4H-germanium, +0.75% biaxial strain in the (10-10) plane; MACE-MPA-0 (machine-learned potential); V/N 23.7 A^3/atom; vs lab value: unstrained Ge (Fd-3m): volume 22.64 Å³/atom (298 K, diffraction)
Pt-Ni compound PtNi3 [Pmmm]; DFT-PBEsol; DOS within ~0.2 eV of E_F 1.572 states/eV per atom; ⟨v_F⟩ 2.297 10⁵ m/s; spin polarization around the Fermi energy -72.06 %; largest local spin magnetic moment μ_spin 0.696 μB
HfFeSe [F-43m], +1.2% uniaxial strain along [111]; DFT-PBEsol; DOS(E_F) 0.101 states/eV per atom; E_strain 1.184 meV per atom; σ (uniaxial, tension positive) 2.059 GPa
GeSSe [P3m1], -2.4% biaxial strain in the (0001) plane; SevenNet-l3i5+D3(BJ) (machine-learned potential); E_strain 11.03 meV per atom; mean biaxial stress (tension positive) -3.786 GPa
SnPb3S4 (tin lead sulfide) [Cmmm]; DFT-PBEsol; cell length a 8.295 angstrom; b 11.73 angstrom; c-axis lattice parameter 4.147 angstrom; D_calc 7.149 g/cm^3; mean nearest-neighbour distance 2.915 angstrom
sodium hexachloroniobate(V), free-standing 2D crystal, -1.5% biaxial strain in its plane; r2SCAN+D3(BJ)-ATM; IP 7.96 eV
Li2BiAsO6 [R3]; MACE-MPA-0 (machine-learned potential); incompressibility 65 GPa
ZrFe4As2 [P42/mnm]; DFT-PBE; ΔH_f -0.40 eV/atom
CuPt-ordered InP0.5As0.5, +1.5% biaxial strain in the (0001) plane; HSE03; calculated band gap 0.32 eV
lead ferrotantalate [P4/mmm]; SevenNet-0 (machine-learned potential) (remark: not the ground state); lowest zone-center optical phonon frequency (negative if imaginary) -103.4 cm-1
Co-Zn-Al compound CoZn2Al4 [Cmcm]; DFT-PBE; largest local spin magnetic moment μ_spin 0.000 μB
hunchunite (Au2Pb), +1.6% biaxial strain in the (001) plane; PET-OMAD-S (machine-learned potential); V/N 21.0 A^3/atom; vs lab value: unstrained Au2Pb (Fd-3m): volume 20.75 Å³/atom (diffraction)
TaNbO5 (tantalum niobium oxide) [Pmc21]; SevenNet-0 (machine-learned potential); V/N 18.7 A^3/atom
In2Al2PSb3 [P3m1]; DFT-PBEsol; ΔH_f -0.11 eV/atom
3C-SiC [F-43m], -0.75% uniaxial strain along [110]; DFT-PBEsol; m_h* (harmonic average over directions) 0.494 m0; E_strain 0.894 meV per atom; σ (uniaxial, tension positive) -3.499 GPa; vs lab value: unstrained SiC (3C, F-43m): hole mass 0.45 m_e
HfSn3S2Se6 [P3m1]; PBE+D3(BJ); CBM effective mass 0.49 m0
Mg2TiSiO6 [Cm]; DFT-PBE; m_h* (harmonic average over directions) 3.673 m0
KScHg2F8 (potassium scandium mercury fluoride) [Cm]; DFT-PBE; ⟨d⟩ from the Hg site to its 5 NNs 2.310 angstrom
ordered HgS0.25Se0.75 [P3m1], +2.4% biaxial strain in the (0001) plane; DFT-PBEsol; V/N 28.9 A^3/atom
Na3RbF4 [Cmmm]; DFT-PBE; ΔH_f -2.61 eV/atom
β-molybdenum digermanide [I4/mmm], -0.5% biaxial strain in the (001) plane; PET-MAD-S 1.6 (machine-learned potential); lowest zone-center optical phonon frequency (negative if imaginary) 185.9 cm-1
BeHgZnTe3 (beryllium mercury zinc telluride) [Cm]; DFT-r2SCAN; V/N 28.4 A^3/atom
γ''-iron mononitride, +1% biaxial strain in the (001) plane; DFT-PBE; V/N 9.5 A^3/atom; vs lab value: unstrained FeN (F-43m): volume 9.99 Å³/atom (diffraction)
AuBiH4 [Cmmm]; DFT (LDA) (remark: doubtful: it includes the strain energy of another functional's geometry); ΔH_f 0.26 eV/atom